[TM] ε-niobium nitride: calculated E_gap = 0.0 eV; vs observed: NbN (Fm-3m): band gap = 0 eV (a metal, no gap)
[HSE06+D3(BJ)] C6H5ClN2O2 (space group Pc, No. 7), at 1 GPa: calculated E_gap = 2.1 eV